We ran DFT-PBEsol on orthorhombic AlWO4 (Immm, #71) and found that its atomic volume is 10.2 Å^3/atom. Measurements on AlWO4 (C2/m) find a volume of 9.78 Å³/atom (diffraction).
When Cu3AsS4 (P-43m) (-1.6% biaxial strain in the (001) plane) is calculated with BEEF-vdW, the atomic volume is 19.0 Å^3/atom. When unstrained Cu3AsS4 (Pmn21) is measured, the volume is 18.27 Å³/atom (diffraction).
When trigonal Cu5NiRh4 (P3m1, #156) (-0.5% (0001) biaxial strain) is calculated with PET-OMat-S (machine-learned potential), the atomic volume is 12.8 Å^3/atom.
We ran PET-OMat-S (machine-learned potential) on orthorhombic Zn6Pb2Se4Te3S (Fmm2, #42) and found that its atomic volume is 28.9 Å^3/atom.
When chalcopyrite-type CuPN2 (-1.2% (001) biaxial strain) is calculated with PET-MAD-S 1.6 (machine-learned potential), the atomic volume is 9.4 Å^3/atom.
We ran PET-OMAD-S (machine-learned potential) on tetragonal Ga5Cu2Ti (I4/mmm, #139) (+0.5% (001) biaxial strain) and found that its atomic volume is 14.2 Å^3/atom.
When orthorhombic copper germanide (uniaxial strain ε = -2% along [100]) is calculated with DFT-r2SCAN, the atomic volume is 12.3 Å^3/atom.
When orthorhombic InKS2 (Pna21, #33) (-1% (100) biaxial strain) is calculated with DFT-r2SCAN, the atomic volume is 28.3 Å^3/atom. As measured, unstrained InKS2 (C2/c) has a volume of 27.91 Å³/atom (diffraction).
When monoclinic C10H8I2N2Pt (C2/c, #15) (P = 1 GPa) is calculated with r2SCAN+D3(BJ), the atomic volume is 12.0 Å^3/atom. Measurements on C10H8I2N2Pt (C2/c) at ambient pressure find a volume of 13.24 Å³/atom (295 K, diffraction).
We ran DFT-PBEsol on 15R-silicon carbide (uniaxial strain ε = -1.6% along [1-100]) and found that its atomic volume is 10.2 Å^3/atom. Experiment gives unstrained SiC (P3m1) a volume of 10.35 Å³/atom (diffraction).
When orthorhombic PtLu2 (Pnma, #62) is calculated with DFT-PBEsol, the atomic volume is 22.5 Å^3/atom.
We ran PET-MAD-S 1.6 (machine-learned potential) on L12 Co3V (+3% (111) biaxial strain) and found that its atomic volume is 11.0 Å^3/atom. Experimentally, unstrained Co3V (P6/mmm) has a volume of 11.21 Å³/atom (diffraction).
We ran DFT-r2SCAN on monoclinic Ru2P2SeS (P21, #4) and found that its atomic volume is 15.7 Å^3/atom.
When tetragonal Ni3CoPtFe5 (P4mm, #99) is calculated with MACE-MPA-0 (machine-learned potential), the atomic volume is 12.1 Å^3/atom.
When monoclinic BiAuTe (C2/c, #15) is calculated with HISS, the atomic volume is 29.5 Å^3/atom.
When tetragonal Sn6CoLa (P4/mmm, #123) (P = 1.5 GPa) is calculated with PET-OMat-S (machine-learned potential), the atomic volume is 26.1 Å^3/atom.
When Ge2SnS2Te (P-3m1) is calculated with DFT-PBEsol, the atomic volume is 22.7 Å^3/atom.
When cubic iron monosilicide (FeSi) (F-43m, #216) is calculated with DFT (LDA) (remark: doubtful), the atomic volume is 15.8 Å^3/atom.
We ran DFT-HSE06 on hexagonal GaCoMoC (P63mc, #186) and found that its atomic volume is 11.6 Å^3/atom.
When monoclinic InZnSiN3 (Cc, #9) is calculated with DFT-r2SCAN, the atomic volume is 11.8 Å^3/atom.
We ran PET-MAD-S 1.6 (machine-learned potential) on CuNiO2 (I4122) (+2% biaxial strain in the (100) plane) and found that its atomic volume is 10.2 Å^3/atom.
When tetragonal ZnNi3Sr2Ge4 (P-4m2, #115) is calculated with DFT-HSE06, the atomic volume is 17.8 Å^3/atom.
When cubic TlRhNbLi (F-43m, #216) is calculated with DFT-PBEsol, the atomic volume is 15.8 Å^3/atom.
We ran PET-MAD-S 1.6 (machine-learned potential) on orthorhombic SnCr2Nb6 (Imm2, #44) (-3% (001) biaxial strain) and found that its atomic volume is 16.5 Å^3/atom.